DFT results

When Fe2 Li4 O9 Zr2 (#65) (compare: mixture) is calculated with LDA, the volume V calculated within the local density approximation (LDA) is 10.46 A^3/atom, the LDA formation energy is -2.530 eV/atom and the highest LDA on-site magnetic moment is 3.35 μB.

We ran LDA on Mo2GaC MAX phase (compare: mixture) and found that its volume V calculated within the local density approximation (LDA) is 12.76 A^3/atom and its LDA formation energy is -0.194 eV/atom.

When Cl3 Cr1 K4 Se2 (#166) (compare: mixture) is calculated with LDA, the volume V calculated within the local density approximation (LDA) is 24.68 A^3/atom, the LDA formation energy is -1.546 eV/atom and the highest LDA on-site magnetic moment is 2.89 μB.

When 1T-Li2MnO2 (compare: mixture) is calculated with LDA, the volume V calculated within the local density approximation (LDA) is 8.54 A^3/atom, the LDA formation energy is -1.716 eV/atom and the highest LDA on-site magnetic moment is 3.94 μB. In the lab, Li2MnO2 (P-3m1) shows a volume of 9.38 Å³/atom (diffraction).

We ran LDA on RbLiMgI4 (I-4) (compare: mixture) and found that its volume V calculated within the local density approximation (LDA) is 37.62 A^3/atom and its LDA formation energy is -1.205 eV/atom.

When ZrNbGe (I4/mmm) (compare: elements) is calculated with LDA, the volume V calculated within the local density approximation (LDA) is 17.73 A^3/atom and the LDA formation energy is -0.768 eV/atom.

When La3 Mo20 Na3 S46 (#1) (compare: mixture) is calculated with LDA, the volume V calculated within the local density approximation (LDA) is 18.16 A^3/atom and the LDA formation energy is -1.130 eV/atom.

We ran LDA on Cd1 La3 Na1 O6 (#167) (compare: mixture) and found that its volume V calculated within the local density approximation (LDA) is 14.12 A^3/atom and its LDA formation energy is -2.951 eV/atom.

When NbNTe (P4/nmm) (compare: mixture) is calculated with LDA, the volume V calculated within the local density approximation (LDA) is 17.75 A^3/atom, the LDA formation energy is -0.774 eV/atom and the highest LDA on-site magnetic moment is 0.00 μB.

We ran LDA on As1 Pd1 Y1 (#189) (compare: mixture) and found that its volume V calculated within the local density approximation (LDA) is 18.17 A^3/atom and its LDA formation energy is -1.265 eV/atom.

When Ca1 Ge2 Ir4 Zn2 (#139) (compare: mixture) is calculated with LDA, the volume V calculated within the local density approximation (LDA) is 15.33 A^3/atom and the LDA formation energy is -0.432 eV/atom.

When Ca1 Li2 O4 Si1 (#121) (compare: mixture) is calculated with LDA, the volume V calculated within the local density approximation (LDA) is 9.72 A^3/atom and the LDA formation energy is -3.016 eV/atom. In the lab, it shows a volume of 10.33 Å³/atom (diffraction).

When As1 Fe1 Ta1 (#62) (compare: mixture) is calculated with LDA, the volume V calculated within the local density approximation (LDA) is 13.22 A^3/atom, the LDA formation energy is -0.496 eV/atom and the highest LDA on-site magnetic moment is 0.00 μB.

We ran LDA on Fe2P-type HfO2 (compare: structure) and found that its volume V calculated within the local density approximation (LDA) is 9.43 A^3/atom and its LDA formation energy is -3.774 eV/atom. When HfO2 (P21/c) is measured, the volume is 11.53 Å³/atom (diffraction). When HfO2 (phase not stated) is measured, the formation enthalpy is -1118 kJ/mol, or -3.862 eV/atom (298 K).

We ran LDA on beta-Cu2P2O7 (compare: mixture) and found that its volume V calculated within the local density approximation (LDA) is 10.62 A^3/atom, its LDA formation energy is -1.868 eV/atom and its highest LDA on-site magnetic moment is 0.56 μB. In experiments on it, the volume is 10.91 Å³/atom (diffraction).

When Cs1 Cu1 F3 (#60) (compare: structure) is calculated with LDA, the volume V calculated within the local density approximation (LDA) is 16.59 A^3/atom, the LDA formation energy is -2.197 eV/atom and the highest LDA on-site magnetic moment is 0.67 μB.

We ran LDA on O15 Se7 Sr1 (#6) (compare: mixture) and found that its volume V calculated within the local density approximation (LDA) is 13.71 A^3/atom and its LDA formation energy is -1.172 eV/atom.

When In2 Li1 Ru1 (#225) (compare: mixture) is calculated with LDA, the volume V calculated within the local density approximation (LDA) is 16.06 A^3/atom and the LDA formation energy is -0.198 eV/atom. In the lab, In2 Li1 Ru1 (Fm-3m) shows a volume of 16.69 Å³/atom (diffraction).

We ran LDA on RbBiTi2O6 (R3m) (compare: mixture) and found that its volume V calculated within the local density approximation (LDA) is 12.16 A^3/atom and its LDA formation energy is -2.708 eV/atom.

When Gd1 H1 O2 (#31) (compare: structure) is calculated with LDA, the volume V calculated within the local density approximation (LDA) is 10.74 A^3/atom, the LDA formation energy is -2.871 eV/atom and the highest LDA on-site magnetic moment is 6.77 μB.

We ran LDA on Li2 Pt1 S2 (#71) (compare: mixture) and found that its volume V calculated within the local density approximation (LDA) is 17.19 A^3/atom and its LDA formation energy is -0.926 eV/atom.

When marcasite LiO2 (Pnnm) (compare: mixture) is calculated with LDA, the volume V calculated within the local density approximation (LDA) is 7.83 A^3/atom, the LDA formation energy is -1.231 eV/atom and the highest LDA on-site magnetic moment is 0.00 μB. In the lab, LiO2 (Pnnm) shows a volume of 9.61 Å³/atom (diffraction).

We ran LDA on B2 C2 Y1 (#127) (compare: mixture) and found that its volume V calculated within the local density approximation (LDA) is 9.72 A^3/atom and its LDA formation energy is -0.527 eV/atom.

When La2PtGe6 (Amm2) (compare: mixture) is calculated with LDA, the volume V calculated within the local density approximation (LDA) is 21.00 A^3/atom and the LDA formation energy is -0.620 eV/atom.